Experimentally, NiO (Fm-3m) has a volume of 9.08 Å³/atom (diffraction). According to LDA+U, rock-salt nickelous oxide (remark: not the ground state) has a volume of 8 Å³/atom.
According to rev-vdW-DF2, Cs$_{3}$RbAu$_{2}$P$_{2}$ [Pm] has a hole mass (harmonic mean over directions) of 0.999 m_e.
According to DFT-PBEsol, GeSi$_{7}$C$_{8}$ [R3m] has a hole mass (harmonic mean over directions) of 0.620 m_e.
At the DFT-PBEsol level, Sr$_{2}$NiCuAs$_{2}$ [P$\bar{6}$m2] (at the lattice parameters of Sr$_{2}$NiCuP$_{2}$) (remark: doubtful: two programs disagree under PBEsol) shows a Drude plasma energy (along c) of 0.355 eV and a resistivity times mean free path, ρλ (along c) of 495.2 10⁻¹⁶ Ω m².
According to DFT-PBEsol, HfTiZr$_{6}$ [Cmmm] has a bulk modulus of 97 GPa.
According to DFT-HSE06, BaAl2GaSi [I4mm] has a density of states within about 0.2 eV of the Fermi level of 0.368 states/eV per atom.
According to DFT-HSE06, TiNbVW [F$\bar{4}$3m] (+1.5% (001) biaxial strain) has a density of states within about 0.2 eV of the Fermi level of 1.292 states/eV per atom, a mean Fermi velocity of 4.524 10⁵ m/s, an energy relative to the unstrained cell of 2.885 meV/atom and a mean in-plane stress, positive in tension of 2.347 GPa.
At the DFT-PBEsol level, sodium zinc antimonide (NaZnSb) [F$\bar{4}$3m] (remark: without LO-TO splitting) shows a highest zone-center phonon of 207 cm-1.
According to DFT (LDA), InSnSb [P3m1] has a density of states within about 0.4 eV of the Fermi level of 0.396 states/eV per atom.
As measured, ZnAs2 (P21/c) has a volume of 23.29 Å³/atom (diffraction). At the DFT (LDA) level, zinc diarsenide (ZnAs$_{2}$) [P$\bar{3}$m1] shows a volume of 18 Å³/atom.
According to PBEsol+U, Mg$_{2}$HgZnS$_{4}$ [I$\bar{4}$2m] has a volume of 22 Å³/atom.
According to DFT-r2SCAN, TiTaGaC [P$\bar{3}$m1] (+1.5% (0001) biaxial strain) has a lowest optical phonon at the zone centre (negative if imaginary) of 77.99 cm⁻¹.